Compound  Space group  Method  Atomic volume [A^3/atom]  expt.
NdZrAs  P4/nmm  DFT (r2SCAN)  24.0  -
Mn2PtGa2  Cmmm, no. 65  r²SCAN+rVV10  14.5  -
cubic perovskite CsCaBr3  Pm-3m  r²SCAN0  37.1  -
EuNi2P2  I4/mmm, no. 139  DFT (PBE)  14.8  volume 14.68 Å³/atom (diffraction)
Ba3Cu2Mn4S8  C2/m  DFT (r2SCAN)  23.3  -
Li4NdPt4  I4/m, no. 87  DFT (r2SCAN)  15.6  -
NaAlTe2  I4/mcm, no. 140  DFT (r2SCAN)  29.4  -
Tl2PdCl4  P4/mmm, no. 123  r²SCAN+rVV10  29.6  volume 31.39 Å³/atom (diffraction)
ScNi  Pm-3m, no. 221  DFT (PBE)  15.9  volume 15.94 Å³/atom (diffraction)
layered double perovskite BaNdCo2O6  -  DFT (PBE)  11.5  -
ScNi4Pb  F-43m, no. 216  DFT (r2SCAN)  13.7  -
Pa3Sb4  I-43d, no. 220  DFT (PBEsol)  26.2  -
Na3As  Fm-3m, no. 225  DFT (r2SCAN)  22.1  Na3As (P63/mmc): volume 25.17 Å³/atom (diffraction)
Cu5Ni2O8  Immm  DFT (r2SCAN)  11.8  -
LiTi2O4  R-3m, no. 166  r²SCAN+U  10.7  LiTi2O4 (Fd-3m): volume 10.55 Å³/atom (diffraction)
Ba2PdO2I2  I4/mmm, no. 139  DFT (PBE)  29.1  -
Lu2PdN2  P4/nmm, no. 129  DFT (r2SCAN)  13.9  -
Si7O2N7H3  P1, no. 1  DFT (r2SCAN)  11.9  -
Sr5In3  I4/mcm, no. 140  r²SCAN+rVV10  39.0  volume 39.25 Å³/atom (diffraction)
Th2ScH6  Immm, no. 71  r²SCAN+rVV10  12.1  -
BaZr2O5  C2/m, no. 12  DFT (r2SCAN)  15.2  -
RbReF5  P4/mmm, no. 123  r²SCAN+rVV10  18.4  -
Li5Co3O8  R-3m  DFT (r2SCAN)  7.8  -
GdTl  P4/mmm, no. 123  DFT (r2SCAN)  27.4  -